Simulation summary

* orthorhombic Cu4Ge2S3Se3 (space group Pmm2), 2/2 SL: r2SCAN volume per atom 19.9 Å^3/atom
* monoclinic InScSeTe (space group Pm), 1/1 SL: SG4 volume per atom 26.3 Å^3/atom
* rhombohedral CPY10 (space group R-3m), 2/2 SL: r2SCAN volume per atom 29.8 Å^3/atom
* AgPtCu2 (space group P2/c), 2 + 2 superlattice: PET-OMat-S (machine-learned potential) volume per atom 14.5 Å^3/atom
* monoclinic CoTi2Y (space group P21/m): r2SCAN volume per atom 18.6 Å^3/atom
* orthorhombic CrMnV (space group Cmmm), 1/1 SL: PET-OMat-S (machine-learned potential) volume per atom 11.8 Å^3/atom
* cubic Co4HfZn (space group F-43m): PBEsol volume per atom 12.2 Å^3/atom
* Na2RhSbSe4 (space group P21/m), 2 + 2 superlattice: PET-OMat-S (machine-learned potential) volume per atom 24.0 Å^3/atom
* orthorhombic CoFeIr4Mo2 (space group Pmmm), 2/2 SL: HSE06 volume per atom 13.3 Å^3/atom
* tetragonal AuCuSn (space group I4/mmm): MACE-MPA-0 (machine-learned potential) volume per atom 18.9 Å^3/atom
* orthorhombic OTi2Zn (space group Cmcm): PBEsol volume per atom 12.3 Å^3/atom
* Zr2CN (space group Pmmn), 2 + 2 superlattice: PET-MAD-S 1.6 (machine-learned potential) volume per atom 12.6 Å^3/atom
* BaSrAg4Pd2 (space group C2/m), 2 + 2 superlattice: PET-OMAD-S (machine-learned potential) volume per atom 22.5 Å^3/atom
* trigonal GeS4Si (space group P-3m1), 2/2 SL: HSE06+D3 volume per atom 19.1 Å^3/atom
* rhombohedral tantalum diselenide (TaSe2) (space group R-3m): r2SCAN+D3(BJ) volume per atom 22.2 Å^3/atom; vs lab value: TaSe2 (P63/mmc): volume = 21.58 Å³/atom (diffraction)
* monoclinic cesium tetrachloroaurate (CsAuCl4) (space group C2/c): PBEsol volume per atom 31.8 Å^3/atom
* tetragonal Ge2HfO8Ti (space group I-4), 1/1 SL: CHGNet 0.3.0+D3(BJ) (machine-learned potential) volume per atom 10.0 Å^3/atom
* hexagonal AsAuSr (space group P63/mmc): optPBE-vdW volume per atom 25.6 Å^3/atom
* In8BiSb (space group P-3m1), 1 + 1 superlattice: PBEsol (remark: doubtful: differences from other cells or methods may come from unequal k-meshes, smearings or other settings) volume per atom 26.6 Å^3/atom
* B2 VRu (space group Pm-3m): LDA volume per atom 12.8 Å^3/atom; vs lab value: volume = 13.50 Å³/atom (diffraction)
* WZ indium phosphide: HSE06 volume per atom 25.7 Å^3/atom; vs lab value: InP (F-43m): volume = 25.41 Å³/atom (diffraction)
* monoclinic CoNiPdPt3Si6 (space group Pm): MACE-MPA-0 (machine-learned potential) volume per atom 13.5 Å^3/atom
* tetragonal FePt2V (space group P4/mmm): LDA (remark: doubtful) volume per atom 13.1 Å^3/atom
* monoclinic I2Pb3SSe (space group P2/m), 2/2 SL: PET-MAD-S 1.6 (machine-learned potential) volume per atom 36.9 Å^3/atom
* tetragonal GaGeSiY (space group P4/mmm), 2/2 SL: SevenNet-0 (machine-learned potential) volume per atom 19.7 Å^3/atom
* orthorhombic CoGeMn (space group Pnma): r2SCAN volume per atom 13.0 Å^3/atom
* triclinic Ge2Po2STe (space group P-1), 2/2 SL: rev-vdW-DF2 volume per atom 28.8 Å^3/atom
* YGaGe (space group P2/m), 1 + 1 superlattice: r2SCAN volume per atom 21.9 Å^3/atom
* tetragonal AuBaCdMg2 (space group I4mm): HSE06 volume per atom 27.8 Å^3/atom
* tetragonal AlBi2In2P (space group I-4m2): LDA volume per atom 30.8 Å^3/atom
* tetragonal AuCuPtTi (space group I-4m2): r2SCAN volume per atom 14.9 Å^3/atom
* tetragonal Cd2Cs2PSb (space group P4mm): PBEsol volume per atom 31.9 Å^3/atom